Crystal & Space group & Case & Theory & Remark & Result & experiment \\
\hline
ordered Ge₁.₅Si₁.₅C & No. 25 & at 3 GPa & DFT-LDA & - & electronic DOS in a window of about ±0.2 eV centered on the Fermi energy 0.083 states/eV per atom & - \\
CdHf₄Rh & No. 123 & - & GGA-PBEsol & - & ρλ figure of merit for basal-plane transport 11.99 10⁻¹⁶ Ω m²; ρ × λ parallel to the c axis 33.07 10⁻¹⁶ Ω m²; ν_VRH 0.323; longitudinal wave velocity of the polycrystalline aggregate 3.890 km/s; S-wave velocity of the polycrystalline material 1.989 km/s; θD^el 245.8 K & - \\
InMg₂Rh₃ & No. 65 & -2.25% uniaxial strain along [100], other dimensions held & PET-OMat-S (machine-learned potential) & - & strain energy per atom 5.806 meV/atom; uniaxial normal stress (compression negative) -5.361 GPa & - \\
AuGaZn₂ & No. 160 & - & PET-OMAD-S (machine-learned potential) & - & volume per atom 17 A^3/atom & - \\
Ge₂Hf₂NiPt & No. 115 & - & r²SCAN & - & volume per atom 18 A^3/atom & - \\
FrGaS2 & C2/c & - & HSE & - & heat of formation -1.1 eV/atom & - \\
Li4HCl2Br & P2/m & - & vdW-DF-cx & - & hole eff. mass (directional harmonic avg.) 1.701 m0 & - \\
FeGa & No. 191 & - & TM & - & volume per atom 14 A^3/atom & FeGa (R-3m): volume 13.33 Å³/atom (diffraction) \\
ordered Mg₀.₂₅Cd₀.₇₅O & No. 65 & - & DFT-LDA & - & volume per atom 12 A^3/atom & - \\
CoSi₃Ta₈ & No. 89 & - & HSE & without LO-TO splitting & highest optical phonon frequency at Γ 442 cm-1 & - \\
Al₃As₂Ga₂InP₄ & No. 5 & - & GGA-PBEsol & - & empirical-model Hv 6.382 GPa; longitudinal wave velocity of the polycrystalline aggregate 5.892 km/s; S-wave velocity of the polycrystalline material 3.312 km/s; θD^el 392.3 K & - \\
HgLiN & No. 160 & - & GGA-PBEsol & - & heat of formation -0.3 eV/atom & - \\
AlBeGaTe₄ & No. 82 & +1.6% biaxial strain in the (001) plane & GW (G0W0 from PBEsol) & - & computed lowest direct band-gap energy E_dir 2.416 eV & - \\
TiSnS4 & I-4 & - & GGA-PBEsol & - & θD^el 194.1 K & - \\
NaCdClBr2 & P21/m & - & r²SCAN & - & volume per atom 28 A^3/atom & - \\
Ti3ZrRu4 & Pmmm & - & DFT-LDA & - & electronic DOS in a window of about ±0.2 eV centered on the Fermi energy 0.287 states/eV per atom & - \\
Al₂As₃Ga₂Sb & No. 42 & - & r²SCAN & without LO-TO splitting & highest optical phonon frequency at Γ 362 cm-1 & - \\
Ag₂In & No. 8 & - & GGA-PBEsol & - & computed band gap Eg 0.0 eV & - \\
BaIrGe2 & R-3m & - & r²SCAN & - & volume per atom 23 A^3/atom & - \\
GeS₂ & No. 152 & +1.5% biaxial strain in the (0001) plane & optB88-vdW & - & volume per atom 24 A^3/atom & unstrained GeS2 (I-42d): volume 22.88 Å³/atom (diffraction) \\
Ag₂CaIn & No. 225 & at 3 GPa & r2SCAN-L & - & volume per atom 21 A^3/atom & - \\
PSSbSe₂ & No. 8 & - & MACE-MPA-0+D3(BJ) (machine-learned potential) & - & maximum zone-centre phonon frequency ω_max of the modelled cell 333.4 cm-1 & - \\
Pb3S2Se & P-3m1 & - & B3LYP & - & computed band gap Eg 1.3 eV & - \\
CuInMg₂Se₄ & No. 121 & - & GW (G0W0 from HSE06) & - & computed lowest direct band-gap energy E_dir 1.995 eV & - \\
chalcostibite CuS₂Sb & - & +1% uniaxial strain along [001] & DD-RSH-CAM & - & computed band gap Eg 1.7 eV & unstrained CuS2Sb (Pnma): band gap 1.5 eV (approximate) \\
H₄K₃Pd₂Rb & No. 38 & - & GGA-PBEsol & - & bulk modulus 18 GPa & - \\
Zr2ScAl9 & P-3m1 & - & GGA-PBEsol & - & bulk modulus 103 GPa & - \\
Ca₂O₄Pt & No. 65 & - & r²SCAN & without LO-TO splitting & highest optical phonon frequency at Γ 544 cm-1 & - \\
NbW₂ & No. 12 & - & r²SCAN & - & mean distance d_avg of the 8 nearest atoms from the Nb site 2.788 Å & - \\
BrCaS₂Sb & No. 12 & - & optB88-vdW & - & hole eff. mass (directional harmonic avg.) 2.886 m0 & - \\
LuZr₄ & No. 87 & - & HSE & - & electronic DOS in a window of about ±0.2 eV centered on the Fermi energy 1.155 states/eV per atom; isotropic shear modulus μ (Hill approximation) 32.59 GPa; E_Hill 85.53 GPa; elastic tensor component C11 109.4 GPa; elastic tensor component C12 48.24 GPa; elastic tensor component C13 65.37 GPa & - \\
CdO₆PbSb₂ & No. 146 & - & DFT-LDA & - & heat of formation -1.2 eV/atom & - \\